Simulation summary

[PET-OMat-S (machine-learned potential)] orthorhombic Ce2PdPt5Al4 (Cmmm): lowest ω_opt(Γ) (< 0 if imaginary) = -32.54 cm⁻¹
[PET-OMAD-S (machine-learned potential)] trigonal Hf3TaAl2C2 (P-3m1), P-3m1 order with 0% unlike pairs: heat of formation = -0.68 eV per atom
[TASK] rhombohedral CaTlInPbCl6 (R3) (remark: doubtful): effective mass of electrons = 1.98 m_0
[HSE06] tetragonal CsNa2AsO4 (I-42m): heat of formation = -1.75 eV per atom
[MACE-MPA-0 (machine-learned potential)] KHTeO3 (P-1): lowest ω_opt(Γ) (< 0 if imaginary) = 72.72 cm⁻¹
[GFN1-xTB (tight binding)] Ge5SiC4 (Imm2): V/N = 14.6 Å³ per atom
[r²SCAN] Tl4Se5Te (I4/m), at 1 GPa: volumetric strain = -2.496 %
[HSE06] orthorhombic AlAs (Cmcm): V/N = 18.1 Å³ per atom; vs expt.: AlAs (F-43m): volume 22.67 Å³/atom (diffraction)
[SevenNet-0 (machine-learned potential)] monoclinic Pb6CdSnTe8 (P2/m) (remark: without LO-TO splitting): highest Γ-point phonon frequency = 123 cm⁻¹
[PBEsol] Ba4Rh2Au2CN (I4/mmm): near-Fermi-level density of states (DOS, window half-width ≈ 0.2 eV) = 0.325 states/eV per atom, VRH shear modulus G = 27.89 GPa, Hill Young's modulus EH = 73.15 GPa, C11 = 82.15 GPa, C12 = 48.87 GPa, C13 = 26.58 GPa
[TPSSh] SnAsS3 (R-3): calculated smallest valence-to-conduction band gap at the same k-point = 1.574 eV
[HSE06] hexagonal Sr2PtCu (P6_3/mmc), +3% biaxial strain in the (0001) plane: calculated VBM–CBM gap = 0.00 eV
[r²SCAN] Ba4Au2BiP (Pmmm): V/N = 33.3 Å³ per atom
[PBEsol] tetragonal SrCu2Ga2 (P4/nmm): near-Fermi-level density of states (DOS, window half-width ≈ 0.2 eV) = 0.461 states/eV per atom
[r²SCAN] trigonal Bi2Au2Sn (P3m1): heat of formation = 0.06 eV per atom
[HSE06] Na4C4P3N (Amm2): calculated VBM–CBM gap = 3.37 eV
[vdW-DF2] γ′-Ni3Al (Pm-3m), +1.6% uniaxial strain along [111], other dimensions held: magnetic moment = 0.17 μB per atom; vs expt.: unstrained Ni3Al (Pm-3m): net moment 0.0563 μB/atom (at a low temperature)
[HSE06+D3(BJ)] orthorhombic ZrSPo (Pnma), +2% uniaxial strain along [100]: calculated VBM–CBM gap = 0.00 eV
[BEEF-vdW] hexagonal Ca4PdCuZn2 (P-6m2): near-Fermi-level density of states (DOS, window half-width ≈ 0.2 eV) = 0.699 states/eV per atom
[r²SCAN] Zr3W2 (I4/mmm), -1.6% uniaxial strain along [001]: near-Fermi-level density of states (DOS, window half-width ≈ 0.2 eV) = 1.392 states/eV per atom, E_strain = 1.083 meV per atom, uniaxial stress (+ tensile, − compressive) = -1.013 GPa
[r²SCAN] monoclinic Hf2TiIrO8 (C2/m), -4.5% biaxial strain in the (001) plane: calculated VBM–CBM gap = 0.00 eV
[r2SCAN-L] trigonal HfSnS2Te2 (P-3m1), +2% biaxial strain in the (0001) plane, other dimensions held: near-Fermi-level density of states (DOS, window half-width ≈ 0.2 eV) = 0.163 states/eV per atom
[r²SCAN] tetragonal Sc3Ni2Ag (P4/mmm), +2.4% biaxial strain in the (100) plane: near-Fermi-level density of states (DOS, window half-width ≈ 0.2 eV) = 0.701 states/eV per atom, E_strain = 7.995 meV per atom, direction-averaged in-plane stress σip (positive for tension) = 3.179 GPa
[vdW-DF3-opt1] HgAsSb (P3m1) (remark: without LO-TO splitting): highest Γ-point phonon frequency = 176 cm⁻¹
[PBEsol] orthorhombic Rh6NiPt (Cmmm): V/N = 13.4 Å³ per atom
[rev-vdW-DF2] triclinic C4H20B4I2N2O6 (P-1), at 3 GPa (remark: doubtful): orientationally averaged effective hole mass (harmonic average) = 5.631 m_0
[PBEsol+DMFT] triclinic PtNb2S6 (P-1), C2/m order: calculated VBM–CBM gap = 0.00 eV
[PBEsol] hexagonal CrSn2 (P6_222): unit-cell parameter a = 5.235 Å, lattice parameter c = 7.423 Å, crystal density = 8.184 g/cm^3, average distance from each atom to its closest neighbor = 2.888 Å, distance from tin to the closest atom in its first coordination shell = 2.888 Å, longest Sn bond length in the first coordination shell = 3.108 Å
[HSE06] tetragonal AgZnVO4 (I-4): heat of formation = -1.75 eV per atom
[WC] trigonal ordered Mg0.5Cd0.5BeSe2 (P3m1): orientationally averaged effective hole mass (harmonic average) = 0.400 m_0
[PBEsol+SOC] rhombohedral GdTlS2 (R-3m): magnetic moment = 1.74 μB per atom
[HSE06] monoclinic Cs4IrS4 (C2/m), -1.5% uniaxial strain along [100] (remark: not the ground state): unit-cell parameter a = 11.10 Å, b = 8.061 Å, lattice parameter c = 7.499 Å, crystal density = 4.300 g/cm^3, average distance from each atom to its closest neighbor = 2.820 Å, distance from cesium to the closest atom in its first coordination shell = 3.447 Å